- clausthalite (lead selenide), +1.5% uniaxial strain along [001]: HSE06@PBE calculated smallest direct gap 0.573 eV; vs experimental value: unstrained PbSe (rocksalt, Fm-3m): smallest direct gap 0.29 eV (300 K)
- zinc oxide, -1.5% biaxial strain in the (0001) plane: DFT-LDA volume 11.1 Å³/atom; vs experimental value: unstrained ZnO (P63mc): volume 11.90 Å³/atom (293 K, diffraction)
- Zn2SSe [#156], -0.8% biaxial strain in the (0001) plane: GGA-PBE energy relative to the unstrained cell 1.435 meV/atom, mean in-plane stress, positive in tension -1.069 GPa
- Hf2ZrNbN4 [#119]: WC density of states within about 0.2 eV of the Fermi level 0.372 states/eV per atom
- c-boron phosphide, +1.5% uniaxial strain along [111]: WC energy relative to the unstrained cell 3.211 meV/atom, uniaxial stress, positive in tension 5.764 GPa
- δ-HAlO2 [#31], +1.5% biaxial strain in the (001) plane: GGA-PBEsol lattice constant a 2.879 Å, lattice constant b 4.246 Å, lattice constant c 4.670 Å, density 3.490 g/cm³, mean distance to the nearest neighbour 1.363 Å, shortest distance from Al to its first shell of neighbours 1.879 Å; vs experimental value: HAlO2 (Pmn21): a = 2.83 Å (single crystal, 295 K, single-crystal X-ray diffraction, on the paper's own axes); unstrained HAlO2 (δ, Pmn21): density 3.533 g/cm³
- NaNSiO [R3m]: r²SCAN density 2.060 g/cm³, mean distance to the nearest neighbour 1.772 Å, lattice constant a 3.625 Å, lattice constant c 17.23 Å, mean distance from the Si site to its 2 nearest neighbours 1.559 Å
- cubic boron nitride, +3% uniaxial strain along [110]: GW (G₀W₀@PBE) calculated smallest direct gap 10.45 eV; vs experimental value: BN (hexagonal layered, P63/mmc): smallest direct gap 6.36 eV (film, 300 K, photocurrent excitation spectroscopy)
- YAlN2 [#156], -1% biaxial strain in the (0001) plane: rSCAN mean electron effective mass 0.27 m_e
- tetragonal germanium disulfide [#122]: r²SCAN calculated band gap 2.95 eV; vs experimental value: GeS2 (amorphous, glass): optical gap 3.2 eV (approximate)
- NbWMo2 [#65]: GGA-PBEsol bulk modulus 265 GPa
- Ga2AlN3 [#119], on the lattice of In2AlN3: DFT-LDA mean electron effective mass 0.12 m_e